Computed values

We ran MACE-MPA-0 (machine-learned potential) on TiMnAl2 (P4/mmm) and found that its mean atomic volume is 14.9 A^3/atom. We ran HSE on LaCoNiP2 (I-4m2) and found that its mean atomic volume is 16.0 A^3/atom. We ran r²SCAN on B2 NiAl (Pm-3m) (-1% uniaxial strain along [110]) and found that its lowest q = 0 optical phonon frequency ν_opt (minus sign if imaginary) is 305.4 cm-1. We ran GGA-PBEsol on CsRb₂NbSe₃Te (Cm) (+2% strain applied along the [010] axis) and found that its mean atomic volume is 38.2 A^3/atom. When PbTiSe3 (P4mm) is calculated with LDA (remark: doubtful: it relaxed to a cell whose proportions differ from the given one's by over 8%), the near-Fermi-level density of states (DOS, window half-width ≈ 0.2 eV) is 0.141 states/eV per atom. We ran HSE on K₂CrOCl₅ (Cm) and found that its net spin moment is 0.11 Bohr magnetons per atom. When In2AlGaSbAs3 (Cm) is calculated with LDA, the mean atomic volume is 26.2 A^3/atom. When In₃GaSe₃S (R3m) (shear strain of +1.5% between the [11̄00] and [0001] directions) is calculated with HSE06+D3(BJ), the theoretical minimum direct energy gap is 1.246 eV, the strain energy per atom is 0.230 meV atom⁻¹ and the tangential stress is 0.178 GPa. We ran r²SCAN on LuBiO₂S (P3m1) and found that its theoretical energy gap is 2.65 eV. We ran PBEsol+U+D3(BJ) on LiSr₂AgO₄ (P4/mmm) and found that its electron effective mass m* is 1.04 m₀. When TaAuAl (I4mm) is calculated with HSE12s, the near-Fermi-level density of states (DOS, window half-width ≈ 0.2 eV) is 0.439 states/eV per atom and the Fermi velocity averaged over the Fermi surface is 4.756 10⁵ m/s. When In₃GaAlP₅ (Cm) is calculated with PBE0, the theoretical minimum direct energy gap is 2.632 eV. In experiments on Ti3In (P63/mmc), a = 5.89 Å (D0_19 (Ni3Sn type), 298 K, X-ray diffraction). We ran r²SCAN on D019 Ti3In (P63/mmc) and found that its density ρ is 5.967 g cm⁻³, its average nearest-neighbor distance ⟨dNN⟩ is 2.928 angstrom, its lattice parameter a is 5.900 angstrom, its unit cell dimension c is 4.771 angstrom and its shortest distance between indium and a neighbouring atom is 2.938 angstrom. Experiment gives LiIO3 (P63) a band gap of 4.0 eV (room-temperature experimental gap). We ran HSE on lithium iodate (LiIO₃) (Pmn2₁) and found that its theoretical energy gap is 4.15 eV. We ran r²SCAN on Al₃PAs₂ (P3m1) (+0.8% (0001) biaxial strain) and found that its theoretical energy gap is 1.78 eV. When A15 V₃Au (Pm3̄n) is calculated with LDA (remark: doubtful: the average over energy may be far from the value at the Fermi level itself, and can even change the other way), the near-Fermi-level density of states (DOS, window half-width ≈ 0.2 eV) is 1.734 states/eV per atom.